Computed values

When MgZn2HgSe4 (C2) is calculated with r²SCAN+D4, the calculated VBM–CBM gap is 1.36 eV.
When FeC6Ge2N6 (P-3) is calculated with DFT-HSE06 (remark: doubtful: the cell's symmetry or starting geometry may have kept it from a lower structure), the calculated VBM–CBM gap is 5.04 eV.
We ran DFT-HSE06 on Sn3Ge2Si (P3m1) (-1.5% equibiaxial strain in (0001)) and found that its calculated VBM–CBM gap is 0.00 eV.
When Sr2SiS4 (P2_1/m) is calculated with DFT-HSE06, the calculated VBM–CBM gap is 3.97 eV. In experiments on Sr2SiS4 (P21/m), the band gap is 4.35 eV (monoclinic P21/m, powder, diffuse reflectance).
We ran HSE12 on IrN2 (P21/c) and found that its calculated VBM–CBM gap is 1.29 eV.
We ran WC on WTi (Cmm2) (at the lattice parameters of WMo) and found that its calculated VBM–CBM gap is 0.00 eV.
We ran DFT-HSE06 on BaSrCaFeO6 (P4_2/mmc) and found that its calculated VBM–CBM gap is 0.00 eV.
We ran HSEsol on Ga4In3N7 (R3m) and found that its calculated VBM–CBM gap is 1.57 eV.